Mg3CdTi4N8 (No. 1) by r2SCAN => lattice parameter a 5.208 angstrom, lattice constant b 5.787 angstrom, c-axis lattice parameter 6.779 angstrom, crystal density 3.973 g/cm^3, avg. NN distance r_NN 1.971 angstrom
In2PAs (No. 6) by PET-MAD-S 1.6 (machine-learned potential) => volume 27.0 Å³/atom
AsSb2Te4 (No. 166) by r2SCAN+rVV10 (remark: without LO-TO splitting) => top zone-centre optical mode 156 cm-1
monoclinic hafnium oxide (No. 14), under +1.5% shear between [010] and [001] by rSCAN => directionally averaged hole effective mass (harmonic mean) 2.464 m0
Cs2TlRhCl6 (Fm-3m) by r2SCAN => conduction-band effective mass 0.47 m0
Li2Mn2SnO6 (No. 64) by PBE+U => heat of formation -2.10 eV/atom
K2InGaTe4 (No. 82), I-4 chemical order, 33% hetero-pairs by HSE06 => calculated band gap E_g 2.12 eV
BaIn3 (No. 221) by PBEsol => crystal density 6.755 g/cm^3, avg. NN distance r_NN 3.473 angstrom, lattice parameter a 4.911 angstrom, mean Ba-site bond distance (CN = 12) 3.473 angstrom
Ga2Se3S2 (No. 8) by MACE-MPA-0+D3(BJ) (machine-learned potential) (remark: without LO-TO splitting) => top zone-centre optical mode 316 cm-1
C8H14O4 (No. 1), -0.5% biaxial strain parallel to (010) by HSE06+D3(BJ) (remark: doubtful: the cell may not be fully relaxed) => conduction-band effective mass 5.97 m0
Y6IrTeSe (No. 190) by PET-MAD-S 1.6 (machine-learned potential) => heat of formation -1.00 eV/atom
Sb3GaS4Te2 (No. 8), lattice fixed to that of In3GaS4Te2 by rMS-RPBEl => near-Fermi-level density of states (DOS, window half-width ≈ 0.2 eV) 0.137 states/eV per atom
rutile vanadium dioxide, up-down-up-down spin configuration by r2SCAN (remark: doubtful) => highest spin magnetic moment among all atomic sites 0.772 μB, energy with respect to the calculation started from parallel spins 138.0 meV per V atom
Hf2Ir2Co2InZn (P-4m2) by r2SCAN => near-Fermi-level density of states (DOS, window half-width ≈ 0.2 eV) 0.297 states/eV per atom, spin polarisation in the vicinity of the Fermi level 35.04 %, highest spin magnetic moment among all atomic sites 1.410 μB
TaWRh4Ni2 (No. 1) by GAM => near-Fermi-level density of states (DOS, window half-width ≈ 0.4 eV) 0.693 states/eV per atom
TiCu3Al8 (C222), at 6 GPa by r2SCAN => near-Fermi-level density of states (DOS, window half-width ≈ 0.4 eV) 0.357 states/eV per atom
Sn4S5Se2Te (No. 156), uniaxial [11-20] strain of -2.25% by r2SCAN+D3(BJ) => near-Fermi-level density of states (DOS, window half-width ≈ 0.4 eV) 0.139 states/eV per atom, strain-induced change in total energy 4.158 meV atom⁻¹, uniaxial tensile stress (negative in compression) -2.317 GPa
CuCoSnSe4 (No. 74) by PBEsol => volume 20.3 Å³/atom
Co5Al (No. 189), ε_biax = +2% in the (0001) plane, all other strains zero by LDA => near-Fermi-level density of states (DOS, window half-width ≈ 0.2 eV) 1.282 states/eV per atom, spin polarisation in the vicinity of the Fermi level -60.28 %, highest spin magnetic moment among all atomic sites 1.370 μB, strain-induced change in total energy 13.30 meV atom⁻¹, half-trace of the in-plane stress tensor (compression negative) 10.24 GPa
CoPt3 (I4/mmm) by LDA => volume 13.7 Å³/atom; vs observed: CoPt3 (Pm-3m): volume = 14.06 Å³/atom (diffraction)
ZrPtAl (No. 189), uniaxial [1-100] strain of -3% by MS-B86bl (remark: doubtful: the average over energy may be far from the value at the Fermi level itself, and can even change the other way) => near-Fermi-level density of states (DOS, window half-width ≈ 0.2 eV) 0.654 states/eV per atom
Zr3GeP (Cm), Cm order with 50% unlike pairs by HSE06 => near-Fermi-level density of states (DOS, window half-width ≈ 0.4 eV) 0.479 states/eV per atom
Ag3AlF8 (No. 21), uniaxial [100] strain of -2% by r2SCAN => lattice parameter a 5.453 angstrom, lattice constant b 10.67 angstrom, c-axis lattice parameter 6.295 angstrom, crystal density 4.557 g/cm^3, avg. NN distance r_NN 1.946 angstrom, shortest center-to-vertex distance in the F coordination polyhedron 1.788 angstrom
BaPbTi2O6 (No. 25) by TPSS (remark: doubtful: it includes the strain energy of another functional's geometry) => heat of formation -2.78 eV/atom
carbon diselenide (No. 64), at a pressure of 0.5 GPa by DD-PBE0 => calculated smallest direct gap 3.276 eV
Ag2CoSnS4 (No. 82), +1% biaxial strain parallel to (001) by PBEsol (remark: doubtful: the gap is so narrow that the bands may be crossed or inverted) => calculated band gap E_g 0.06 eV
In5Ga3P4As4 (No. 160) by PET-MAD-S 1.6 (machine-learned potential) => K_0 63 GPa
Mg3Hg3Se4Te2 (No. 156), at a pressure of 1 GPa by r2SCAN => ΔV/V_0 -2.096 %
Rb2LiCrI6 (No. 164), -0.75% biaxial strain parallel to (0001) by MS0 => highest spin magnetic moment among all atomic sites 3.005 μB
HgScAu (No. 189) by MACE-MPA-0 (machine-learned potential) => modulus of rigidity (Hill average) 21.11 GPa, isotropic Young's modulus in the Voigt–Reuss–Hill (VRH) scheme 58.01 GPa, single-crystal elastic constant C11 125.4 GPa, single-crystal elastic constant C12 84.06 GPa, single-crystal elastic constant C13 62.59 GPa, single-crystal elastic constant C33 72.55 GPa
Sn2GeSiN4 (No. 121) by HSE06 => calculated band gap E_g 0.00 eV
InSn2Sb3 (No. 63) by HLE17 => near-Fermi-level density of states (DOS, window half-width ≈ 0.4 eV) 0.549 states/eV per atom